First-principles data

monoclinic Li2PbO3 (C2/c, #15) by HSE06 → calculated band gap 2.40 eV
orthorhombic TlMgVO4 (Pnma, #62) by HSE06 → calculated band gap 2.89 eV
Li13(PNO3)(PO4)3 (Pm) by r2SCAN+rVV10 → calculated band gap 4.54 eV
tetragonal LiHg2GaSe4 (I-4, #82) by HSE06 → calculated band gap 1.53 eV
K2B4O7 (P-1) by HSE06 → calculated band gap 6.38 eV
H3BO3 (P-1) by r2SCAN+D4 → calculated band gap 6.90 eV
tetragonal KBa2H2I3 (I4/mmm, #139) by HSE06 → calculated band gap 3.97 eV
SnCl3 (P31c) by r2SCAN+rVV10 → calculated band gap 2.55 eV
tetragonal LiZnPS4 (I-4, #82) by optB86b-vdW → calculated band gap 2.57 eV [experimental value: band gap = 3.38 eV (powder, optical gap)]
orthorhombic La3Si2 (Cmmm, #65) by r2SCAN → calculated band gap 0.00 eV
Ag4I3Cl (Pm-3m) by HSE06 → calculated band gap 1.32 eV
orthorhombic NaSbTe2 (Fdd2, #43) by DD-r2SCANH with spin-orbit coupling → calculated band gap 1.15 eV [experimental value: NaSbTe2 (alloy, Fm-3m): band gap = 0.47 eV]
YAsTe (P4/nmm) by r2SCAN+rVV10 → calculated band gap 0.00 eV
tetragonal AcNi2As2 (I4/mmm, #139) by r2SCAN → calculated band gap 0.00 eV
rhombohedral Zn3TeO6 (R3, #146) by an optimally tuned hybrid with spin-orbit coupling → calculated band gap 3.96 eV
orthorhombic Sr(ClO2)2 (Ccce, #68) by r2SCAN+rVV10 → calculated band gap 2.66 eV
monoclinic NaReN2 (P2_1/m, #11) by r2SCAN → calculated band gap 0.00 eV
trigonal ReTcZn (P-3m1, #164), spin-restricted by r2SCAN → calculated band gap 0.00 eV
monoclinic K3Be2F7 (C2/c, #15), spin-restricted by r2SCAN+rVV10 → calculated band gap 7.55 eV
cubic Ti4Ir3Al (Im-3m, #229) by PBE → calculated band gap 0.00 eV
monoclinic Lu2WMoN6 (Pc, #7) by HSE06 → calculated band gap 2.17 eV
orthorhombic TlInSe2 (Pmmn, #59) by r2SCAN+rVV10 → calculated band gap 0.47 eV [experimental value: TlInSe2 (I4/mcm): band gap = 1.2 eV (indirect)]
tetragonal Cu2CdGeSe4 by HSE06 → calculated band gap 0.93 eV [experimental value: band gap = 1.2 eV (α, stannite type)]
rhombohedral Na2TiTeO6 (R3, #146) by HSE06 → calculated band gap 4.43 eV
orthorhombic NaSbSe2 (Fdd2, #43) by HSE06 → calculated band gap 1.51 eV [experimental value: NaSbSe2 (Fm-3m): band gap = 1.3 eV (298 K, approximate)]
tetragonal CsAlH4 (I4_1/amd, #141) by HSE06 → calculated band gap 5.40 eV
tetragonal RbTlSe (P4/nmm, #129) by r2SCAN+rVV10 → calculated band gap 1.14 eV
hexagonal YNb3O6 (P-62m, #189) by HSE06 → calculated band gap 1.93 eV
TmTl3 (P4/mmm) by r2SCAN (remark: 4f levels left out) → calculated band gap 0.00 eV
BaPdS2 (Cmcm) by HSE06 → calculated band gap 1.19 eV
W2TcAlSi5 (I4mm) by r2SCAN → calculated band gap 0.00 eV
orthorhombic CsCaBr3 (Pnma, #62) by DD-r2SCANH with spin-orbit coupling → calculated band gap 7.44 eV